Calculated properties

Formula & Symmetry & Method & Remark & Second-order elastic constant C$_{33}$ [GPa] & Second-order elastic constant C$_{44}$ [GPa] & Second-order elastic constant C$_{66}$ [GPa] & experiment \\
\hline
monoclinic lithium azide & C2/m & rev-vdW-DF2 & - & 145 & 2.3 & 21.3 & - \\
cubic zirconium nitride & - & BEEF-vdW & - & 520 & 114 & 114 & C44 138 GPa (295 K, neutron scattering) \\
InVO4 & Cmcm & HSEsol & - & 160 & 51.6 & 38.3 & - \\
CdSb-type zinc monoantimonide & - & r2SCAN0 & - & 106 & 25.4 & 41.6 & - \\
rock salt cesium fluoride & - & RPBE & - & 25.1 & 7.9 & 7.9 & C44 7.58 GPa (rocksalt) \\
hcp gadolinium & P6$_3$/mmc & HSE06 hybrid DFT & - & 81.0 & 26.1 & 27.2 & C33 71.91 GPa (hexagonal, single crystal, 298 K), C44 20.7 GPa (hcp, single crystal, 298 K) \\
L10 NbIr & - & rVV10 & - & 417 & 129 & 47.0 & - \\
Fe2As & P4/nmm & PBE+D3 & - & 305 & 21.0 & 64.0 & - \\
CeB6 & Pm-3m & rev-vdW-DF2 & - & 489 & 78.0 & 78.0 & C44 79 GPa (CsCl-type) \\
zinc blende cadmium sulfide & F-43m & SCAN & - & 74.2 & 26.8 & 26.8 & - \\
GdB6 & Pm-3m & r2SCAN0 & - & 503 & 60.3 & 60.3 & C44 42 GPa (single crystal, 200 K, ultrasonic) \\
ThMn12-type titanium beryllide & - & revTPSS & - & 309 & 132 & 119 & - \\
hexagonal sodium beta-alumina & P6$_3$/mmc & revPBE & - & 244 & 39.9 & 90.4 & C33 230 GPa (beta alumina, single crystal, optical interferometry), C44 50 GPa (beta alumina, single crystal, inelastic neutron scattering), C66 108 GPa (beta alumina, single crystal, optical interferometry) \\
orthorhombic bismuth gallium oxide (Bi$_2$Ga$_4$O$_9$) & Pbam & revPBE & - & 181 & 55.9 & 63.4 & - \\
hexagonal tungsten carbide & P-6m2 & revPBE+D3 & - & 993 & 328 & 249 & C33 972 GPa (single crystal, ultrasonic pulse-echo), C44 328 GPa (single crystal) \\
C54-titanium disilicide & - & optB86b-vdW & - & 400 & 72.0 & 115 & - \\
PrFe4P12 & Im-3 & HSEsol & - & 382 & 134 & 134 & - \\
zirconium nickel tin half-Heusler & - & r2SCAN+D4 & - & 262 & 74.5 & 74.5 & - \\
monoclinic europium phosphate & - & HSE06+D3 & - & 214 & 62.3 & 57.3 & - \\
cubic SrF2 & Fm-3m & SCAN & - & 136 & 35.7 & 35.7 & C44 31.7 GPa (cubic, single crystal, 298 K) \\
galenobismutite (PbBi$_2$S$_4$) & - & RPBE & it relaxed far from the starting structure & 55.7 & 18.9 & 2.7 & - \\
LiCrGe2O6 & P21/c & r2SCAN+D3 & - & 182 & 63.7 & 72.5 & - \\
rock salt strontium telluride & - & r2SCANh & - & 82.5 & 16.6 & 16.6 & - \\
L12 Cu3Au & Pm-3m & HSEsol & - & 189 & 77.0 & 77.0 & C44 66.3 GPa (fcc, single crystal, ordered) \\
zinc blende indium phosphide & - & r2SCAN0 & - & 108 & 50.4 & 50.4 & C44 46 GPa \\
Ca5(PO4)3F & P63/m & r2SCAN meta-GGA & - & 193 & 35.6 & 51.5 & C33 178 GPa (apatite), C44 44.3 GPa (apatite), C66 49.5 GPa (fluorapatite, single crystal, 298 K, natural crystal, ultrasonic pulse superposition) \\
cubic strontium chloride & - & MS2 & - & 75.0 & 10.0 & 10.0 & C44 9.45 GPa (fluorite, single crystal, 300 K, ultrasonic) \\
KPb2Cl5 & P21/c & r2SCAN meta-GGA & it relaxed far from the starting structure & 39.9 & 12.6 & 15.1 & - \\
C15 ZrMo$_2$ & - & vdW-DF2 & - & 226 & 56.1 & 56.1 & - \\
dwornikite (NiSO$_4$·H$_2$O) & - & r2SCAN+rVV10 & - & 106 & 38.1 & 15.6 & - \\
zinc blende silicon carbide & - & vdW-DF-cx & - & 385 & 242 & 242 & C44 256 GPa (zinc blende (3C, beta), quoted earlier experiment) \\
monoclinic CaB$_3$O$_3$(OH)$_5$·4H$_2$O & P2$_1$/c & r2SCAN+D4 & - & 55.0 & 21.7 & 14.2 & - \\